Crystal & Symmetry & System & Theory & Average volume per atom [Å³ per atom] & measured \\
\hline
hexagonal lanthanum oxysulfide & - & +2.4% biaxial strain in the (10-10) plane & PBE & 21 & unstrained La2O2S (P-3m1): volume 19.70 Å³/atom (diffraction) \\
lead(II) chloride & P42/mnm & - & PET-MAD-S 1.6 (machine-learned potential) & 34 & PbCl2 (Pnma): volume 25.91 Å³/atom (diffraction) \\
BaSrHfTiO6 & F-43m & +1.2% biaxial strain in the (110) plane & PET-OMat-S (machine-learned potential) & 14 & - \\
PbTi2SiO8 & P3m1 & - & PET-OMAD-S (machine-learned potential) & 24 & - \\
K2TaVO6 & P4/mmm & at 4 GPa & PET-OMAD-S (machine-learned potential) & 12 & - \\
SrCdPF & P4/nmm & - & r²SCAN & 20 & - \\
ilmenite NaSbO3 & R-3 & - & MACE-MPA-0 (machine-learned potential) & 13 & volume 12.92 Å³/atom (diffraction) \\
potassium tetrafluoronickelate(II) & I4/mmm & - & SevenNet-0 (machine-learned potential) & 16 & volume 15.06 Å³/atom (diffraction) \\